Simulation summary

Task: estimate the HSE result for wurtzite CdS (space group P63mc) (+1% uniaxial strain along [11-20]).
Answer: calculated bandgap energy 2.0 eV
Measurements on unstrained CdS (P63mc) find a band gap of 2.42 eV.